Calculated properties

## Ge6Ni6Y in P6/mmm, no. 191
DFT-r2SCAN results
G-modulus: 65 GPa
tensile modulus: 172 GPa

## Al23O7 in P3m1
r²SCAN+rVV10 results
net spin moment: 0.00 μB per atom

## Al2O4Pb in Cmcm, no. 63
DD-RSH-CAM with spin-orbit coupling results
calculated lowest direct band-to-band transition energy minus band gap in DD-RSH-CAM: 0.00 eV

## CrO11Ti4 in P21/m, no. 11
r²SCAN+rVV10 results
net spin moment: 0.00 μB per atom

## CsMo6S12 in P-1, no. 2
DFT-r2SCAN results
cell volume per atom: 25.9 A^3/atom

## YRu5Al7 in Imm2, (101) surface
DFT-PBEsol results
surface energy: 1.90 J/m²

## OSn in Pca21, no. 29
DFT-r2SCAN results
cell volume per atom: 20.3 A^3/atom
experimental value: OSn (P4/nmm): volume = 18.13 Å³/atom (296 K, diffraction)

## ClF3Sn (001) surface in I41/a, no. 88
DFT-r2SCAN results
surface energy: 0.18 J/m²

## MoCd7As16 in I222, (101) surface
DFT-r2SCAN results
surface energy: 0.44 J/m²

## Be2Se3Zn in Cc, no. 9
DD-r²SCANH with spin-orbit coupling results
calculated electronic band gap: 3.91 eV

## Co3RuPd2 in P4/mmm
DFT-r2SCAN results
calculated density: 10.46 g/cc
formation energy with respect to competing phases: 139 meV atom⁻¹
crystal binding energy relative to isolated atoms: 4.65 eV/atom
N(EF): 0.81 per eV per atom

## Al3NiTa2 in R-3m, no. 166
DFT-r2SCAN results
formation energy per atom: -0.52 eV/atom